Crystal & Space group & Case & Theory & Remark & Result & experiment \\
\hline
KH2I & P2_1/m & - & rev-vdW-DF2 & - & crystallographic density D_x 2.276 g/cm3; ⟨d_NN⟩ 1.991 angstrom; length of lattice vector a 4.881 angstrom; cell length b 4.911 angstrom & - \\
TiAg2Pt & P4/mmm & - & DFT (r2SCAN) & - & density of electronic states g(E) within roughly 0.2 eV on either side of the Fermi level 0.694 states/eV per atom; Fermi velocity averaged over the Fermi surface 4.021 10⁵ m/s; spin polarization near the Fermi level 38.27 %; largest single-site spin moment (m_max) 0.904 Bohr magnetons & - \\
Al2B2P3As & P3m1 & - & hybrid DFT (HSE06) & - & computed E_gap 0.68 eV & - \\
MgIn2 & I4/mmm & +4.5% uniaxial strain along [110], other dimensions held & MACE-MPA-0 (machine-learned potential) & without LO-TO splitting & ω_max(Γ) 158 cm^-1 & - \\
C18H8N4O2 & C2/m & +2% uniaxial strain along [100], other dimensions held & r2SCAN+D3(BJ) & - & computed smallest direct gap 1.808 eV & - \\
C5FeSe5 & C2/c & - & MS-PBEl & - & average electron effective mass 2.83 m0 & - \\
In5GaSb6 & P3m1 & - & DFT (LDA) & doubtful: it includes the strain energy of another functional's geometry & ΔE_f -0.06 eV/atom & - \\
Ti7Cr & I4/mmm & - & hybrid DFT (HSE06) & - & density of electronic states g(E) within roughly 0.2 eV on either side of the Fermi level 1.185 states/eV per atom & - \\
AsSbSeTe2 & - & isolated sheet & DFT-PBEsol & doubtful & VBM depth below vacuum 5.43 eV & - \\
YLu2TaO7 & Cmcm & +2.25% biaxial strain in the (001) plane & hybrid DFT (HSE06) & - & computed smallest direct gap 4.997 eV; ΔE vs. the undeformed cell 12.17 meV atom⁻¹; avg. in-plane stress (+ = tension) 6.387 GPa & - \\
Rb2MgF2I2 & I4/mmm & - & DFT (r2SCAN) & - & average electron effective mass 0.40 m0 & - \\
CoNi2 & C2/m & -2% uniaxial strain along [010] & DFT-PBEsol & - & total magnetic moment per atom 0.96 μ_B/atom & - \\
cobalt diiodide & - & isolated sheet, on the lattice of CdI2 & DFT (LDA) & - & total magnetic moment per atom 0.35 μ_B/atom & - \\
C10H16O5 & P1 & at 1 GPa & rVV10 & - & volume per atom 7.6 Å³ per atom & C10H16O5 (P1) at ambient pressure: volume 8.60 Å³/atom (200 K, diffraction) \\
CrAu3 & I4/mmm & - & mBEEF & - & density of electronic states g(E) within roughly 0.4 eV on either side of the Fermi level 0.267 states/eV per atom; largest single-site spin moment (m_max) 3.876 Bohr magnetons & - \\
TiNb2Si3Ge3 & C2 & - & hybrid DFT (HSE06) & - & ΔE_f -0.50 eV/atom & - \\
CrGaB2O6 & R-3 & spins parallel & DFT (r2SCAN) & - & total magnetic moment per atom 0.30 μ_B/atom & - \\
Pb2P2O5 & Immm & - & hybrid DFT (HSE06) & doubtful: it includes the strain energy of another functional's geometry & ΔE_f -0.95 eV/atom & - \\
Hf3CdC2 & P6_3/mmc & - & DFT (r2SCAN) & - & ΔE_f -0.88 eV/atom & - \\
MoTlOCl4 & C2 & - & DFT (r2SCAN) & - & largest single-site spin moment (m_max) 0.850 Bohr magnetons & - \\
α2-trititanium aluminide & - & +2.4% biaxial strain in the (10-10) plane & SevenNet-0 (machine-learned potential) & - & ΔE vs. the undeformed cell 4.991 meV atom⁻¹; avg. in-plane stress (+ = tension) 1.978 GPa & - \\
dicalcium stannate & Pbam & +1.5% biaxial strain in the (010) plane & hybrid DFT (HSE06) & - & computed smallest direct gap 4.439 eV; ΔE vs. the undeformed cell 3.786 meV atom⁻¹; avg. in-plane stress (+ = tension) 3.231 GPa & unstrained Ca2SnO4 (Pbam): band gap 5.05 eV \\
ZrFeRhTl & F-43m & - & WC & - & density of electronic states g(E) within roughly 0.2 eV on either side of the Fermi level 0.326 states/eV per atom; Fermi velocity averaged over the Fermi surface 2.539 10⁵ m/s & - \\
Hf2FePb & Cmcm & - & hybrid DFT (HSE06) & - & density of electronic states g(E) within roughly 0.2 eV on either side of the Fermi level 0.337 states/eV per atom; spin polarization near the Fermi level -4.60 %; largest single-site spin moment (m_max) 2.392 Bohr magnetons & - \\